LaY2C3O9F3 (space group #38) by r2SCAN => average volume per atom 11.4 Å³/atom
CaIrCuZn intermetallic (space group #160) by MACE-MPA-0 (machine-learned potential) => Voigt–Reuss–Hill shear modulus 30.43 GPa, Young's modulus (Voigt–Reuss–Hill average) 78.67 GPa, elastic tensor component C11 149.3 GPa, elastic tensor component C12 67.65 GPa, elastic tensor component C13 12.99 GPa, elastic tensor component C33 107.8 GPa
Zr7Au intermetallic (space group #123) by PBEsol => bulk modulus K 107 GPa
tantalum zirconium vanadium nitride (TaZrVN3) (space group #174) by SevenNet-0 (machine-learned potential) => average volume per atom 11.4 Å³/atom
Al4NP2Sb (space group P-4m2), +0.8% biaxial strain in the (110) plane by MACE-MPA-0 (machine-learned potential) => E(ε) − E(0) 0.949 meV/atom, average in-plane stress (tensile positive) 0.981 GPa
VOsPt2 intermetallic (space group #123) by r2SCAN+rVV10 => heat of formation -0.34 eV per atom
Ag2ZnSiO4 (space group #7) by HSE12 => calculated minimum direct energy gap 2.812 eV
barium rhodium gallium arsenide (BaRh2GaAs) (space group #107), biaxially strained by +1% in the (100) plane by SevenNet-0 (machine-learned potential) (remark: without LO-TO splitting) => ω_max(Γ) 224 1/cm
AgMnO2 (space group C2/m), -1% biaxial strain in the (100) plane by r2SCAN (remark: not the ground state) => lowest zone-centre optic mode frequency (negative when imaginary) 77.59 1/cm
zinc arsenide (ZnAs2) (space group #164) by HSE06 => average volume per atom 19.2 Å³/atom; vs experiment: ZnAs2 (P21/c): volume 23.29 Å³/atom (diffraction)
Ru2Co intermetallic (space group #15) by r2SCAN => average volume per atom 12.6 Å³/atom
Cs2HgClBr3 (space group Immm), +0.5% biaxial strain in the (100) plane by r2SCAN => distance from chlorine to the furthest atom in its first coordination sphere 2.751 Å, strain component in the direction normal to (100) -0.377 %
Hg2Mg4S3Se3 (space group #156) by SOGGA => heat of formation -0.85 eV per atom
B2NP (space group #26) by WC (remark: doubtful) => electron band mass 0.38 mₑ
YGeNO2 (space group #74) by MACE-MPA-0+D3(BJ) (machine-learned potential) (remark: without LO-TO splitting) => ω_max(Γ) 754 1/cm
moganite (SiO2), biaxially strained by +1% in the (010) plane by PBEsol (remark: without LO-TO splitting) => ω_max(Γ) 1173 1/cm; vs experiment: unstrained SiO2 (rutile (stishovite), P42/mnm): highest zone-centre phonon 967 cm⁻¹ (Raman scattering)
potassium calcium bismuth iodide (KCaBiI6) (space group #149) by PBEsol+D3 (remark: doubtful: it includes the strain energy of another functional's geometry) => heat of formation -1.37 eV per atom
titanium vanadium molybdenum carbide (Ti4VMo3C4) (space group #160) by PET-MAD-S 1.6 (machine-learned potential) => heat of formation -0.56 eV per atom
LaLuO3 (space group Pnma), +1% biaxial strain in the (001) plane by PBEsol => E(ε) − E(0) 2.160 meV/atom, average in-plane stress (tensile positive) 2.378 GPa
SnSi4C (space group #44), 12 GPa by PET-OMat-S (machine-learned potential) => average volume per atom 16.9 Å³/atom
Pt3SSe5 (space group #156) by rVV10 => calculated bandgap energy 0.00 eV
fluorite-type BaBr2 (space group Fm-3m) by r2SCAN+D3(BJ) => average volume per atom 37.7 Å³/atom; vs experiment: BaBr2 (Pnma): volume 33.90 Å³/atom (diffraction)
Hg2SiS4 (space group #121) by HSE06 => calculated minimum direct energy gap 2.367 eV, hole effective mass mh* harmonically averaged over directions 0.664 mₑ, Voigt–Reuss–Hill shear modulus 16.08 GPa, Young's modulus (Voigt–Reuss–Hill average) 42.09 GPa, elastic tensor component C11 48.38 GPa, elastic tensor component C12 25.61 GPa
Na4CuNCl2 (space group #71) by PBEsol => density of electronic states g(E) within roughly 0.2 eV on either side of the Fermi level 0.177 states/eV per atom, Voigt–Reuss–Hill shear modulus 15.08 GPa, Young's modulus (Voigt–Reuss–Hill average) 39.16 GPa, νH 0.298, longitudinal wave velocity of the polycrystalline aggregate 4.763 km/s, aggregate shear-wave velocity VS 2.554 km/s
chromium indium boride (Cr2InB) (space group #194), same cell size and shape as Cr2AlB by r2SCAN => mean distance to the closest neighbouring atom 2.140 Å, average distance from the In site to its 12 nearest neighbors 2.774 Å
barium yttrium gold telluride (BaYAuTe3) (space group #11) by PET-OMAD-S (machine-learned potential) => average volume per atom 31.9 Å³/atom
FrCdI2Cl (space group #123) by PBEsol => Debye characteristic temperature from elastic data 148.4 K
silver gold selenide (Ag3AuSe2) (space group #166) by MS1 => electron band mass 0.39 mₑ
BaScGeF (space group #129), (110) in-plane biaxial strain of +2%, no out-of-plane cell relaxation by r2SCAN => lowest zone-centre optic mode frequency (negative when imaginary) 42.87 1/cm
K2SrSnS4 (space group I-42m), -4.5% biaxial strain in the (001) plane, other dimensions held by r2SCAN => calculated minimum direct energy gap 2.966 eV
Zn2OS (space group #8) by vdW-DF3-opt1 => calculated bandgap energy 0.73 eV; vs experiment: ZnO0.5S0.5 (alloy): band gap 2.6 eV (films by pulsed laser deposition and ALD)
gold zinc tin sulfide (Au2ZnSnS4) (space group #121) by HSE06 => calculated bandgap energy 0.38 eV